Formula; Space group; Case; experimental value; Theory; Remark; Result
rhombohedral GaO4YZn; R3m, no. 160; +1.6% biaxial strain in the (10-10) plane; -; DFT-PBE; -; volume 13.0 Å³/atom
monoclinic NaO2V; C2/m, no. 12; -; ordered moment 0.98 μB (powder, for V); DFT-PBEsol; -; "density of states within about 0.4 eV of the Fermi level 0.553 states/eV per atom; largest spin moment on one atom 1.216 μB"
NaCl-type thulium nitride; -; -; -; r²SCAN+D4; not the ground state; net moment 1.00 μB/atom
Cu3Al; Pmmn; -3% biaxial strain in the (001) plane; -; PET-OMat-S (machine-learned potential); -; "energy relative to the unstrained cell 16.86 meV/atom; mean in-plane stress, positive in tension -7.859 GPa"